Simulation summary

AlBO3 [Pbca] | an optimally tuned hybrid | calculated band gap: 10.71 eV
villiaumite (sodium fluoride) | an optimally tuned hybrid | calculated band gap: 12.37 eV [expt.: optical gap = 10.71 eV]
CsHg4Cl5 [Cm] | DFT-HSE06 | calculated band gap: 3.51 eV
RbSnF3 [R3m] | DD-r²SCANH with spin-orbit coupling | calculated band gap: 5.93 eV
CaRu₂Ge₂ [Fddd] | DFT-PBE | calculated band gap: 0.00 eV
LiBi₃O₄I₂ [Amm2] | DFT-HSE06 | calculated band gap: 2.72 eV
GdPt2 [I41/amd] | DFT-r2SCAN | calculated band gap: 0.00 eV
Rb₂CoI₄ [P2₁/m] | r²SCAN+rVV10 | calculated band gap: 1.81 eV
Pb₂PO₃F₃ [Cc] | DFT-HSE06 | calculated band gap: 5.14 eV
SrIn2O4 [Pnma] | r²SCANh | calculated band gap: 3.44 eV [expt.: band gap = 3.6 eV (tunnel structure)]
scandium monotelluride (ScTe) [Fm3̄m] | r²SCAN+rVV10 | calculated band gap: 0.00 eV
Nb₅Ga₄ [P6₃/mcm] | DFT-PBE | calculated band gap: 0.00 eV
ZnGa₂SnAs₄ [I4̄] | DFT-r2SCAN | calculated band gap: 0.51 eV
nickel trifluoride (NiF₃) [P2₁2₁2₁] | r²SCAN+U | calculated band gap: 0.06 eV
KSr₂Bi₆ [Cmcm] | DFT-r2SCAN | calculated band gap: 0.00 eV
CrBe4Al [P63mc] | DFT-PBEsol | calculated band gap: 0.00 eV
Tl₂HgSe₄ [Cmc2₁] | DFT-r2SCAN | calculated band gap: 0.39 eV
HgBe₄S₅ [I4̄] | DFT-HSE06 | calculated band gap: 4.28 eV
NaMnH₃ [R3̄m] | r²SCAN+rVV10 | calculated band gap: 0.00 eV
KNaV₂O₆ [C2] | DFT-r2SCAN | calculated band gap: 3.56 eV
BiSnO₂Cl [I4mm] | DFT-HSE06 | calculated band gap: 2.46 eV
cobalt trifluoride (CoF₃) [R3̄c], no spin | r²SCAN+U | calculated band gap: 2.46 eV
NaIn₂ [Fd3̄m] | DFT-r2SCAN | calculated band gap: 0.00 eV
KAuTe₂ [C2/m] | HSEsol | calculated band gap: 1.13 eV
Cs₅BaAs₂I [Cccm] | DFT-PBE | calculated band gap: 0.00 eV
LiCuNbBr₇ [C2/m] | r²SCAN+rVV10 | calculated band gap: 0.38 eV
CsFe(CO₃)₂ [R3̄] | r²SCANh | calculated band gap: 3.05 eV
Zn2SiS4 [Pmn21] | DFT-HSE06 | calculated band gap: 4.35 eV
ScTeCl [Pmmn] | DFT-HSE06 | calculated band gap: 1.09 eV
K₃CuC₄ [P4₂/mcm] | DFT-HSE06 | calculated band gap: 3.74 eV
TlBiSeI₂ [P2₁/m] | rev-vdW-DF2 | calculated band gap: 1.31 eV
KSiBO₄ [P31c] | an optimally tuned hybrid | calculated band gap: 9.36 eV